Computed values

hafnium titanium oxide (HfTiO4) in Pc, (010) surface, 15.8 Å thick film / DFT (PBEsol) (remark: doubtful: the cells may differ in a second way, such as a distortion that only some of them made, so their differences needn't come from the stated change) / calculated smallest direct gap: 3.277 eV
cadmium tin oxide (CdSnO3) in C2/m, (100) surface, 11.6 Å thick film / r2SCAN meta-GGA (remark: doubtful: it includes the strain energy of another functional's geometry) / surface energy: 0.94 J/m2
calcium cadmium bromide (CaCdBr4) in P2/m, 2D sheet, 1-layer / PBE+D3(BJ) / ionization potential: 7.38 eV
gallium aluminum nitride (Ga3AlN4) in P3m1, (11-20) surface, 7.9 Å thick film / PBE0@PBE / calculated band gap: 3.93 eV [measured: Al0.25Ga0.75N (alloy): optical gap = 4.2 eV (film, nanostructure, 10 K, approximate absorption edge, waveguide layer in GaN quantum dot heterostructure, photoluminescence excitation)]
Ge3Si in R3m, (11-20) surface, 9.9 Å thick hydrogen-passivated film / HSE06@PBE / ionization potential: 4.72 eV
indium aluminum phosphide (InAl2P3) in Imm2 / r2SCAN meta-GGA (remark: doubtful: it includes the strain energy of another functional's geometry) / formation energy: -0.62 eV/atom
Sc2O3 in R-3c / DFT (PBEsol) / elastic constant C44: 88.29 GPa / Poisson's ratio (Hill average): 0.302 / longitudinal speed of sound in a polycrystal: 8.677 km/s / transverse speed of sound in a polycrystal: 4.617 km/s / elastic Debye temperature: 680.3 K [measured: Sc2O3 (Ia-3): Poisson's ratio = 0.288 (polycrystal, 99.8% dense, ultrasonic pulse-echo), longitudinal speed of sound = 8.803 km/s (polycrystal, 99.8% dense, ultrasonic pulse-echo), transverse speed of sound = 4.8 km/s (at room temperature, by ultrasonic pulse-echo, on a polycrystal)]
GaAlNAs in P3m1, (11-20) surface, 5.3 Å film / DFT (PBEsol) / electron affinity: 4.21 eV
hexagonal InGaO3, (10-10) surface, 11.5 Å thick film / DFT (PBEsol) / electron affinity: 4.99 eV
Li3Au in Fm-3m, (110) surface, 6.6 Å film / DFT (PBEsol) / density of states within about 0.2 eV of the Fermi level: 0.383 states/eV per atom
CuZr2 intermetallic in C2/m, (110) surface, 12.0 Å thick film / EAM (force field) / surface energy: 1.40 J/m2
magnesium gallium aluminum oxide (Mg2GaAl3O8) in Cm, neutral O vacancy (site 2 of 8), 28-atom cell, chemical potentials of the pure elements / MACE-MPA-0 (machine-learned potential) / formation energy: 4.78 eV
gadolinium yttrium nitride (GdYN2) in P4/mmm / PET-OMat-S (machine-learned potential) / volume: 15.1 Å³/atom
NiFe intermetallic in C2 / DFT (PBEsol) / volume: 10.8 Å³/atom [measured: NiFe (P4/mmm): volume = 11.49 Å³/atom (diffraction)]
titanium niobium oxide (TiNbO4) in Cmmm, (100) surface, 9.9 Å thick film / r2SCAN meta-GGA / surface energy: 1.02 J/m2
Al2GeSiO7 in Cm, (010) surface, 7.8 Å thick film / r²SCAN+D3(BJ)-ATM / ionization potential: 7.69 eV